Calculated properties

WMoS2Se2 [No. 8] by TPSS -> calculated band gap 0.77 eV; vs experiment: WMoS2Se2 (alloy, P63/mmc): optical gap = 1.74 eV (nanostructure, UV-Vis absorbance)